Formula & Symmetry & Case & Method & Remark & Result & experiment \\
\hline
cubic CaSiO3 perovskite & Pm-3m & -1% uniaxial strain along [001] & MACE-MPA-0+D3(BJ) (machine-learned potential) & without LO-TO splitting & highest-frequency Γ mode without LO–TO splitting 773 cm^-1 & - \\
VSe2 & R-3m & - & rVV10 & without LO-TO splitting & highest-frequency Γ mode without LO–TO splitting 315 cm^-1 & - \\
BiCdBaBr & R-3m & - & PET-OMAD-S (machine-learned potential) & - & isotropic shear modulus μ (Hill approximation) 10.52 GPa; polycrystalline Young's modulus (Hill) 28.27 GPa; C11 52.40 GPa; C12 22.63 GPa; C13 21.28 GPa; C33 38.22 GPa & - \\
CrSe2 & Pa-3 & - & r2SCAN+rVV10 & - & average DOS within approximately ±0.4 eV of the Fermi level 0.352 states/eV per atom; spin polarisation in the vicinity of the Fermi level 37.55 %; largest atomic spin magnetic moment 2.806 μ_B & - \\
Zn3Co4Fe & P4/mmm & - & DFT (r2SCAN) & doubtful; without LO-TO splitting & highest-frequency Γ mode without LO–TO splitting 293 cm^-1 & - \\
zinc-blende InSb & F-43m & +4.5% biaxial strain in the (111) plane & DFT (r2SCAN) & - & cell volume per atom 38 Å³/atom & unstrained InSb (F-43m): volume 33.98 Å³/atom (diffraction) \\
SnAg2Co3 & C2/m & - & DFT (r2SCAN) & - & average DOS within approximately ±0.2 eV of the Fermi level 0.530 states/eV per atom; spin polarisation in the vicinity of the Fermi level -47.28 %; isotropic shear modulus μ (Hill approximation) 41.20 GPa; polycrystalline Young's modulus (Hill) 110.5 GPa; largest atomic spin magnetic moment 2.077 μ_B; Poisson's ratio (Hill) 0.341 & - \\
Ga2InY3La3Ge3 & C2 & - & hybrid DFT (HSE06) & - & cell volume per atom 26 Å³/atom & - \\
CdRb4P2 & R-3m & - & PET-MAD-S 1.6 (machine-learned potential) & - & isotropic shear modulus μ (Hill approximation) 6.04 GPa; polycrystalline Young's modulus (Hill) 16.02 GPa; C11 24.30 GPa; C12 11.23 GPa; C13 9.32 GPa; C33 31.31 GPa & - \\
Bi2InSc6S3 & C2/m & - & vdW-DF3-opt2 & - & cell volume per atom 21 Å³/atom & - \\
PdCr2 & P4/nmm & pressure: 2 GPa & DFT (PBEsol) & without LO-TO splitting & highest-frequency Γ mode without LO–TO splitting 331 cm^-1 & - \\
Zn6MgSe5Te2 & R3m & - & DFT (PBEsol) & - & cell volume per atom 24 Å³/atom & - \\
ZrTiN2O & C2/m & - & SevenNet-0 (machine-learned potential) & - & E_form -2.0 eV/atom & - \\
ZnBeSeTe & P3m1 & - & DFT (LDA) & - & electron band mass 0.15 m0 & - \\
ScYO4 & Cm & +1% equibiaxial strain in (010) & DFT (LDA) & - & computed VBM–CBM gap 3.4 eV & - \\
CuAuS & Cmcm & using the AgCuS cell parameters & DFT (PBEsol) & - & average DOS within approximately ±0.2 eV of the Fermi level 0.076 states/eV per atom & - \\